First-principles data

r2SCAN gives monoclinic magnesium acetylide (MgC$_2$) (C2/m) (remark: without LO-TO splitting) a top optical phonon of 1948 cm-1.
PBEsol gives rhombohedral Ba3 In4 O9 (R3) (remark: without LO-TO splitting) a top optical phonon of 645 cm-1.
HSE06 predicts that Ti3S (R-3c) (remark: without LO-TO splitting) has a top optical phonon of 509 cm-1.
In the lab, RbN3 (I4/mcm) shows a highest zone-centre phonon of 2008 cm⁻¹ (infrared). SevenNet-l3i5+D3(BJ) (machine-learned potential) predicts that RbN3 (P4/mmm) (remark: without LO-TO splitting) has a top optical phonon of 2198 cm-1.
Experiment gives unstrained PbTiO3 (tetragonal, P4mm) a highest zone-centre phonon of 794 cm⁻¹ (single crystal, A1(LO3) mode, Raman). PBEsol predicts that tetragonal lead titanate (P4mm) ((110) in-plane biaxial strain of +2%) (remark: without LO-TO splitting) has a top optical phonon of 702 cm-1.
PBEsol gives orthorhombic Al4 N3 Sb1 (Pmm2) (remark: without LO-TO splitting) a top optical phonon of 672 cm-1.
HSE06 gives Hf2AlSiGe (Imm2) (remark: without LO-TO splitting) a top optical phonon of 426 cm-1.
PBEsol predicts that monoclinic Hf1 La2 O7 Zr1 (Cm) (remark: without LO-TO splitting) has a top optical phonon of 779 cm-1.
SevenNet-0 (machine-learned potential) gives tetragonal Ag1 Au1 Cu1 In1 (P4$_2$/mmc) (remark: without LO-TO splitting) a top optical phonon of 149 cm-1.
Measurements on unstrained GaP (F-43m) find a highest zone-centre phonon of 366 cm⁻¹ (300 K, infrared reflectivity). r2SCAN+D3(BJ)-ATM predicts that hexagonal gallium phosphide ((10-10) in-plane biaxial strain of -1.5%) (remark: without LO-TO splitting) has a top optical phonon of 395 cm-1.
PBEsol predicts that tetragonal Ge1 Ta1 Y1 (P4/nmm) (remark: without LO-TO splitting) has a top optical phonon of 211 cm-1.
r2SCAN gives monoclinic ordered Na$_{0.5}$Cs$_{0.5}$LaTe$_2$ (P2/m) (in the NaLa$_2$TlTe$_4$ lattice) (remark: without LO-TO splitting) a top optical phonon of 160 cm-1.
PET-OMat-S (machine-learned potential) gives rhombohedral Bi1 In2 Se1 (R-3m) (remark: without LO-TO splitting) a top optical phonon of 120 cm-1.
r2SCAN gives monoclinic Br1 Cl1 H2 K4 (P2/m) (at a pressure of 4 GPa) (remark: without LO-TO splitting) a top optical phonon of 781 cm-1.
r2SCAN predicts that tetragonal Cu1 K1 O2 Rb4 Se1 (P4/mmm) (remark: without LO-TO splitting) has a top optical phonon of 633 cm-1.
r2SCAN predicts that tetragonal ordered In$_{0.4}$Al$_{0.6}$P (I-4m2) (at a pressure of 1 GPa) (remark: without LO-TO splitting) has a top optical phonon of 463 cm-1.
In the lab, FeCr2S4 (cubic spinel, Fd-3m) at ambient pressure shows a highest zone-centre phonon of 380 cm⁻¹ (single crystal, FIR reflectivity). PET-OMat-S (machine-learned potential) predicts that FeCr2S4 (C2/m) (at 6 GPa) (remark: without LO-TO splitting) has a top optical phonon of 420 cm-1.
PBEsol predicts that orthorhombic In1 Mg1 Pt2 (Cmcm) (remark: without LO-TO splitting) has a top optical phonon of 303 cm-1.
r2SCAN gives monoclinic ordered Sn$_{0.4}$Ge$_{0.6}$S$_{0.4}$Te$_{0.6}$ (Cm) (uniaxial [100] strain of +1%) (remark: without LO-TO splitting) a top optical phonon of 255 cm-1.
r2SCAN gives trigonal Li2 Na1 O9 Ta3 (P-3m1) (remark: without LO-TO splitting) a top optical phonon of 1009 cm-1.
PET-OMat-S (machine-learned potential) gives Cs2MoOF5 (I4mm) (remark: without LO-TO splitting) a top optical phonon of 846 cm-1.
PBEsol predicts that rhombohedral ordered In$_{0.75}$Ga$_{0.25}$P$_{0.5}$Sb$_{0.5}$ (R3m) ((0001) in-plane biaxial strain of +1.2%) (remark: without LO-TO splitting) has a top optical phonon of 332 cm-1.
MACE-MPA-0 (machine-learned potential) gives tetragonal Ag2 Au1 Nb1 (I4/mmm) (remark: doubtful: it relaxed to a cell whose proportions differ from the given one's by over 8%; without LO-TO splitting) a top optical phonon of 184 cm-1.
PET-OMAD-S (machine-learned potential) gives rhombohedral Ge4 Pb3 Si1 (R3m) (in the Sn$_3$SiGe$_4$ lattice) (remark: without LO-TO splitting) a top optical phonon of 371 cm-1.